Calculations on niobium phosphide (NbP2) (C2/m) with WC yield a volume per atom of 16 Å3/atom.
Calculations on LuSr2SbO6 (C2/m) with DFT-PBEsol yield a strong-absorption edge at α = 10 × 10⁴ cm⁻¹ of 4.455 eV, a 589 nm reflectivity of 12.91 %, a n(589 nm) of 2.122, a k (589 nm) of 0.000, a n(193 nm) of 2.801 and a k (193 nm) of 0.847.
With DFT-HSE06, we obtain for the Hf-Fe-Ir compound HfFeIr2 (P4/mmm) (remark: doubtful: the cell isn't fully relaxed) a B0 of 227 GPa.
With r2SCAN-L, we obtain for the Ti-Ag-Pt compound TiAg2Pt (P4/mmm) (remark: doubtful: it includes the strain energy of another functional's geometry) a ΔEf of -0.1 eV per atom.
With PET-OMat-S (machine-learned potential), we obtain for yttrium palladium oxide (Y2Pd2O5) (P42/m) (cell parameters taken from Y2Co2O5) a B0 of 203 GPa.
Calculations on C10H10Cl4N2Pt (C2/m) (under 2 GPa) with r2SCAN+D3(BJ) (remark: without LO-TO splitting) yield a highest-frequency Γ mode without LO–TO splitting of 3262 cm^-1.
With r2SCAN+D3(BJ), we obtain for C2N2S3 (Pnma) (at 6 GPa) a volume per atom of 15 Å3/atom. Experiment gives C2N2S3 (Pnma) at ambient pressure a volume of 19.37 Å³/atom (diffraction).
Calculations on C2H5N7O4 (P21/c) (at 0.5 GPa) with r2SCAN+D3(BJ) yield a distance from N to its farthest first-shell neighbor of 1.397 Å and a volumetric strain of -2.407 %.
With PET-OMAD-S (machine-learned potential), we obtain for GaIn6P4As3 (R3m) a B0 of 62 GPa.
Calculations on cubic VPbO3 (Pm-3m) (cell parameters taken from BaVO3) with LDA (VWN) yield a DOS within ~0.2 eV of EF of 0.399 states/eV per atom, a degree of spin polarisation around EF of 15.52 % and a highest spin magnetic moment among all atomic sites of 0.296 μB.
Calculations on MgCdHg2S4 (Pmm2) (on the lattice of MgCdHg2Se4) with DFT-PBEsol yield a G_VRH of 18.72 GPa, an E_VRH of 46.51 GPa, a Voigt-Reuss-Hill Poisson ratio ν_VRH of 0.242, a polycrystalline longitudinal elastic wave velocity vl of 3.341 km s⁻¹ and a speed of sound (shear waves, polycrystal) of 1.949 km s⁻¹.
Calculations on Sr2Cu3O5 (Immm) with DFT-PBEsol yield a DOS within ~0.2 eV of EF of 0.496 states/eV per atom.
Calculations on Na2SiMoN4 (I-4) (cell parameters taken from Na2GeMoN4) with DFT (LDA) yield an electron band mass of 1.82 m_e.
Calculations on Ta6SiC2 (P-6) with DFT (LDA) (remark: doubtful: it includes the strain energy of another functional's geometry) yield a ΔEf of -0.2 eV per atom.
Calculations on the Nb-W compound Nb4W5 (C2/m) with PET-OMat-S (machine-learned potential) yield a B0 of 233 GPa.
Calculations on molybdenum cadmium carbide (Mo2CdC) (R3m) with DFT-PBEsol yield a DOS within ~0.2 eV of EF of 0.729 states/eV per atom and an average band velocity magnitude at EF of 3.415 10⁵ m/s.